DFT results

Q: What does DFT-r2SCAN give for YNi2Si2 (#139)?
A: The volume is 14.8 Å³/atom.
Experimentally, it has a volume of 14.97 Å³/atom (diffraction).

Q: What does DFT-r2SCAN give for Ra3Ga3NbSi2O14 (#1)?
A: The energy of formation is -2.79 eV/atom.

Task: estimate the DFT-r2SCAN result for KCd(CO3)F (#187).
Answer: density 3.93 g/cm³, energy above competing phases 25 meV/atom and cohesive energy 4.62 eV/atom

Q: What does PBE with spin-orbit coupling, by independent particles and with the shift to HSE06's gap, where absorption reaches 1 per μm give for Pb(SCN)Cl (#2) (gap: HSE06, wavelength: 589, thickness: 500) (remark: by direct transitions alone, 0.07 eV above the indirect gap)?
A: The photon energy at which absorption reaches 1 per μm with spin-orbit coupling is 3.28 eV.

Q: What does BEEF-vdW give for ScAuGe (P-6m2)?
A: The volume is 19.3 Å³/atom.
In the lab, ScAuGe (P63mc) shows a volume of 18.34 Å³/atom (diffraction).

Task: estimate the DFT-r2SCAN result for LiNiRhGe (#216).
Answer: density 8.42 g/cm³, energy above competing phases 20 meV/atom, cohesive energy 4.37 eV/atom and states at Fermi level 0.41 per eV per atom

Q: What does DFT-r2SCAN give for LiCuMgS2 (#156)?
A: The net moment is 0.00 μB/atom.

Q: What does DFT-r2SCAN give for LiNi4O5 (#87)?
A: The net moment is 0.00 μB/atom.

Task: estimate the rev-vdW-DF2 result for Pb2BiO2 (C2/m).
Answer: density 8.56 g/cm³ and energy above competing phases 34 meV/atom

Task: estimate the r2SCAN+rVV10 result for RbAcSiSe4 (#11).
Answer: hole mass in the heaviest direction 39.28 mₑ, holes' distance to the next band at their edge 0.31 eV, electrons' least distance to the next band, among the states near their edge 0.28 eV and holes' least distance to the next band, among the states near their edge 0.18 eV

Task: estimate the DFT-r2SCAN result for ordered Cs0.5Li0.5Br (#129).
Answer: computed least direct gap 5.25 eV

Q: What does r2SCAN+rVV10 give for RbCuBr2 (#140)?
A: The net moment is 0.00 μB/atom.